First-principles data

At the HSE06 level, a neutral vacancy on the Al sublattice (site 3 of 3) in ordered Ga0.25Al0.75N (space group No. 156) (simulation box of 32 atoms) shows a calculated maximum gap around the Fermi energy of 1.711 eV, a calculated HOMO-LUMO gap of 0.885 eV, a total spin moment per cell of 3 μB and a maximum local spin moment of 0.506 μB. Experiment gives Ga0.25Al0.75N (alloy, wurtzite, P63mc) a band gap of 5.25 eV (film, 300 K, deep-UV photoluminescence).

According to PBE, the (11-20) face of CdSb2Sn (space group No. 160) (thickness t = 4.7 Å) has an EA of 4.2 eV.

According to LDA, the (010) face of Cd2HgSTe2 (space group No. 44) (thickness t = 8.9 Å) has an EA of 4.6 eV.

At the PBEsol level, CoCrSi2 (space group P21) shows a net magnetization of 0.1 μ_B/atom.

At the PBE level, the (001) face of sodium thioarsenate (space group No. 114) (thickness t = 14.4 Å) shows a calculated minimum direct band gap of 1.719 eV.

At the LDA level, a neutral vacancy on the Al sublattice (site 1 of 2) in Al3B8Mg (space group No. 47) (simulation box of 48 atoms) shows a density of electronic states g(E) within roughly 0.4 eV on either side of the Fermi level of 0.110 states/eV per atom.

According to rigid-ion Morse (force field), GeO6Ti2 (space group No. 21) has a bulk modulus B_0 of 98 GPa.

At the HSE06@PBE level, the (11-20) surface of 2H-SiC (space group P63mc) (4.6 Å film, hydrogen-capped) shows a calculated minimum direct band gap of 4.746 eV. In experiments on bulk SiC (3C, F-43m), the smallest direct gap is 5.8 eV (X5v-X1c critical point transition, assigned with band calculation, reflectivity).